Hg₂Pb₃S₂Te₃ (space group Cm) by PBEsol -> volume per atom 28.4 Å³ per atom
ordered LaAl₀.₇₅In₀.₂₅ (space group C2/m) by HSE06 -> volume per atom 27.5 Å³ per atom
Ag₄As₂Ba (space group R-3m) by SevenNet-l3i5 (machine-learned potential) -> volume per atom 22.8 Å³ per atom
As₂Mn₂O₇ (space group C2/m), spins alternating (100) planes by PBEsol -> volume per atom 12.6 Å³ per atom [experiment: As2Mn2O7 (C2/m): volume 12.57 Å³/atom (295 K, diffraction)]
Ag₂MoPt₄Ti (space group P-4m2) by PBEsol -> volume per atom 15.4 Å³ per atom
AuLaSi (space group P6₃mc) by SevenNet-l3i5 (machine-learned potential) (remark: doubtful) -> volume per atom 23.7 Å³ per atom
Sc₄Se₃Sn (space group Cmmm) by HSE06 -> volume per atom 21.5 Å³ per atom
Cd6ZnS2Se5 (space group R3m) by PET-OMat-S (machine-learned potential) -> volume per atom 27.9 Å³ per atom